1. K₂HfTe₃O₁₂ [R3̄m, no. 166]: DFT (r2SCAN) ⟨q_Bader⟩(K) 0.92 e, ⟨q_Bader⟩(Hf) 2.77 e, ⟨q_Bader⟩(Te) 3.52 e, ⟨q_Bader⟩(O) -1.27 e
2. Sc₃MgRh₄ [R3̄m, no. 166]: DFT (r2SCAN) mean atoms-in-molecules (AIM) basin volume for Sc 9.9 Å³, mean atoms-in-molecules (AIM) basin volume for Mg 5.4 Å³, mean atoms-in-molecules (AIM) basin volume for Rh 23.3 Å³
3. YbHg [Pm3̄m, no. 221]: DFT (r2SCAN) Fermi-level DOS projected onto Yb 5d orbitals (per eV per Yb atom) 0.60, Fermi-level DOS projected onto Yb 4f orbitals (per eV per Yb atom) 0.90, Fermi-level DOS projected onto Hg 5d orbitals (per eV per Hg atom) 0.015
4. LaAg2Sn2 [C2/m]: DFT (r2SCAN) intensity reflection coefficient at 450 nm 53 %, intensity reflection coefficient at 550 nm 53 %, intensity reflection coefficient at 633 nm 55 %, intensity reflection coefficient at 650 nm 55 %
5. K₃Na₄Si₃(BF₄)F₁₈ [Imm2, no. 44]: hybrid DFT (HSE06) calculated smallest direct gap 9.63 eV, calculated band gap in the presence of spin-orbit coupling 9.63 eV
6. ScNi₂RhB [P4/mmm, no. 123]: DFT (r2SCAN) CIE L* 78, a* 3, CIE 1976 b* coordinate 6, CIE 1976 a,b chroma 6
7. Co₂NiSi [I4̄m2, no. 119]: DFT (r2SCAN) magnetisation μ_0M 0.75 T, Fermi-level spin polarization -35 %
8. MgAu₃Al [Pmmm, no. 47]: DFT (r2SCAN) nearest-neighbour Au–Al distance 2.61 angstrom, nearest-neighbour Mg–Au distance 2.94 angstrom
9. Na₃NdTb₂Se₆ [C2/m, no. 12]: r²SCAN+rVV10 (remark: 4f levels left out) formation energy relative to the convex hull 2 meV atom⁻¹, ρ 5.39 g cm⁻³
10. CrSbSe [P2₁3, no. 198]: DFT (r2SCAN) ⟨q_Bader⟩(Cr) 0.98 e, ⟨q_Bader⟩(Sb) -0.12 e, ⟨q_Bader⟩(Se) -0.85 e
11. Sc₃Pd₂Ga₃ [P6̄2m, no. 189]: DFT (r2SCAN) C_abs/V of a small sphere in water (400–700 nm) 18 μm²/μm³, C_abs/V of a small sphere in water (700–1350 nm) 4.5 μm²/μm³
12. Ga₃AsTeSe₂ [Cm, no. 8]: r²SCAN+rVV10 K/μ 1.62, longitudinal wave velocity 3.93 km s⁻¹, transverse wave speed c_T 2.29 km s⁻¹, average sound velocity 2.54 km s⁻¹, Θ_D 257 K, glass limit of κ_lat 0.55 W m-1 K-1
13. TaNiB [P2₁/m, no. 11]: DFT (r2SCAN) nearest-neighbour Ni–B distance 2.14 angstrom, nearest-neighbour Ta–B distance 2.40 angstrom
14. WC-type MoN: DFT (r2SCAN) G-modulus 180 GPa, E 465 GPa, Poisson coefficient 0.29, ρ 9.06 g cm⁻³, B 369 GPa, universal anisotropy index A^U 0.45; vs experiment: MoN (P63mc): shear modulus = 190 GPa (ultrasonic sound velocities), bulk modulus = 345 GPa (powder, synchrotron X-ray diffraction in a diamond anvil cell); MoN (hexagonal): density = 9.2 g/cm³ (298 K)
15. TbYO2(O2) [Cm]: DFT (r2SCAN) m_h* (∥ b) 1.0 m_0, m* of holes at 4° from the normal to (100) 1.5 m_0, effective mass of holes at 4° to the c-axis 3.4 m_0
16. FeCo₂Pd₆ [C2/m, no. 12]: DFT (r2SCAN) mean atoms-in-molecules (AIM) basin volume for Fe 10.2 Å³, mean atoms-in-molecules (AIM) basin volume for Co 11.1 Å³, mean atoms-in-molecules (AIM) basin volume for Pd 15.5 Å³